Computed values

Compound	Symmetry	measured	Method	Shear modulus [GPa]	Young's modulus [GPa]	Poisson ratio	Density [g/cm³]	Hydrostatic bulk modulus [GPa]	Universal anisotropy index
SrGe6N8	#44	-	r2SCAN	72.8	181	0.25	5.17	118	0.30
orthorhombic-I hafnium(IV) oxide	#61	bulk modulus = 220 GPa (at room temperature, by x-ray diffraction under pressure); HfO2 (P21/c): shear modulus = 109.2 GPa (powder, sonic resonance at room temperature); HfO2 (monoclinic, P21/c): Young's modulus = 240 GPa (298 K); HfO2 (phase not stated): Poisson's ratio = 0.2, density = 10.2 g/cm³	r2SCAN	124	317	0.28	10.5	239	0.11